crystal, symmetry, case, experiment, theory, remark, result
rock-salt niobium mononitride, -, -, "shear modulus 165 GPa (Voigt average of elastic constants measured by neutron scattering), Young's modulus 400 GPa (sound velocity), C11 608 GPa (295 K, neutron scattering), C12 134 GPa (295 K, neutron scattering), C44 117 GPa (295 K, neutron scattering)", GGA-PBE, -, total density of states (TDOS) at E_F 0.490 states/eV per atom; G_H 134.5 GPa; Young's modulus E in the Hill approximation 352.4 GPa; elastic stiffness constant C11 654.3 GPa; elastic stiffness constant C12 135.7 GPa; elastic stiffness constant C44 83.87 GPa
Zr₂Hf₃N₅, C2/m, -2.4% uniaxial strain parallel to [001], -, LAK, -, total density of states (TDOS) at E_F 0.280 states/eV per atom
Al₄C₂Ge, R3m, under 9 GPa, -, r²SCAN, "doubtful: the k-mesh, or the interpolation on it, may be too coarse", total density of states (TDOS) at E_F 0.287 states/eV per atom
IrMoO₆, P4/mmm, under 20 GPa, -, rSCAN, -, total density of states (TDOS) at E_F 0.295 states/eV per atom
Nb₂Se₅, Cmmm, -, -, GGA-PBEsol, doubtful, total density of states (TDOS) at E_F 0.861 states/eV per atom
Ga₃AlN₂P₂, P3m1, +1.6% biaxial strain parallel to (0001), -, LDA, -, total density of states (TDOS) at E_F 0.104 states/eV per atom
AgAuPd₂, C2/m, under 10 GPa, -, vdW-DF-cx, -, total density of states (TDOS) at E_F 0.508 states/eV per atom; mean carrier speed at the Fermi energy 5.804 10⁵ m/s
NiZnGe2, P-3m1, -, -, TPSS, -, total density of states (TDOS) at E_F 0.388 states/eV per atom; mean carrier speed at the Fermi energy 8.260 10⁵ m/s
MnTe, P63/mmc, at 16 GPa, -, LDA, doubtful, total density of states (TDOS) at E_F 0.764 states/eV per atom; mean carrier speed at the Fermi energy 3.724 10⁵ m/s
Au₂BrI, Amm2, -, -, PBE+D3(BJ), -, total density of states (TDOS) at E_F 0.082 states/eV per atom
ZrCs₂F₄Br₂, P4/mmm, -, -, SCAN, -, total density of states (TDOS) at E_F 0.427 states/eV per atom
Al₂PdRu, P4/mmm, -, -, r²SCAN, -, total density of states (TDOS) at E_F 0.184 states/eV per atom; mean carrier speed at the Fermi energy 8.217 10⁵ m/s
Ga₂Ca, P6/mmm, -, -, GGA-PBEsol, -, total density of states (TDOS) at E_F 0.425 states/eV per atom; mean carrier speed at the Fermi energy 7.302 10⁵ m/s
titanium monocarbide (TiC), P6₃/mmc, keeping the TiN lattice, -, GGA-PBEsol, -, total density of states (TDOS) at E_F 0.260 states/eV per atom
MoSnSe₄, P6̄m2, under 6 GPa, -, GGA-PBE, -, total density of states (TDOS) at E_F 0.333 states/eV per atom
Al₆MoTi, P4/mmm, -, -, GGA-PBE, -, total density of states (TDOS) at E_F 0.344 states/eV per atom
Pt₄SiGe₃, R3, keeping the Co₄SiGe₃ lattice, -, r²SCAN, -, total density of states (TDOS) at E_F 0.213 states/eV per atom
CoP₆Te₂, P6̄2m, -, -, GGA-PBEsol, doubtful, total density of states (TDOS) at E_F 0.597 states/eV per atom
Fe2CoPd, P4/mmm, on the lattice of Fe2CoNi, -, rVV10, -, total density of states (TDOS) at E_F 1.167 states/eV per atom; mean carrier speed at the Fermi energy 2.430 10⁵ m/s; spin polarisation near the Fermi level -75.44 %; largest on-site spin moment 2.621 Bohr magnetons
WAsI, P6̄m2, under 1 GPa, -, SCAN, -, total density of states (TDOS) at E_F 0.793 states/eV per atom
TlInAsBr, Fmmm, -, -, GGA-PBE, -, total density of states (TDOS) at E_F 0.205 states/eV per atom
SnSSe, P6₃mc, keeping the WSSe lattice, -, LDA+SOC, -, total density of states (TDOS) at E_F 0.547 states/eV per atom
CdFeBr4, -, "sheet, on the lattice of MnFeBr4", -, GGA-PBEsol, -, total density of states (TDOS) at E_F 0.777 states/eV per atom; spin polarisation near the Fermi level -100 %; largest on-site spin moment 3.430 Bohr magnetons
bcc titanium, -, -, -, WC, -, total density of states (TDOS) at E_F 2.039 states/eV per atom; mean carrier speed at the Fermi energy 3.157 10⁵ m/s
Al₂GaRu₂Pt, Cmmm, under 2.5 GPa, -, GGA-PBE, -, total density of states (TDOS) at E_F 0.217 states/eV per atom
1T-PtSSe, -, -, -, AM05, -, total density of states (TDOS) at E_F 0.155 states/eV per atom; mean carrier speed at the Fermi energy 3.021 10⁵ m/s
B2 PdMn, Pm3̄m, -, "PdMn (CuAuI type, P4/mmm): ordered moment 4.4 μB (for Mn, 298 K, neutron diffraction)", RPBE, not the ground state, total density of states (TDOS) at E_F 0.556 states/eV per atom; spin polarisation near the Fermi level -50.24 %; largest on-site spin moment 3.989 Bohr magnetons
Pt5NiGe2Si2, Cm, -3% biaxial strain in the (001) plane, -, WC, -, total density of states (TDOS) at E_F 0.314 states/eV per atom
SiGe, Fm-3m, -, -, r²SCAN, -, total density of states (TDOS) at E_F 0.434 states/eV per atom; mean carrier speed at the Fermi energy 14.06 10⁵ m/s
GaInSbAs, R3m, -, -, GGA-PBE, -, total density of states (TDOS) at E_F 0.103 states/eV per atom
cobalt (Co), Fm3̄m, -, "Young's modulus 199.7 GPa (β (fcc), 298 K), C11 225 GPa (298 K); Co (P63/mmc): shear modulus 75 GPa", GGA-PBEsol, -, total density of states (TDOS) at E_F 1.180 states/eV per atom; mean carrier speed at the Fermi energy 3.755 10⁵ m/s; spin polarisation near the Fermi level -74.88 %; G_H 112.2 GPa; Young's modulus E in the Hill approximation 291.1 GPa; elastic stiffness constant C11 327.6 GPa
Mn₂AsBr, P3m1, under 4 GPa, -, revPBE, -, total density of states (TDOS) at E_F 0.583 states/eV per atom; mean carrier speed at the Fermi energy 1.974 10⁵ m/s; largest on-site spin moment 3.277 Bohr magnetons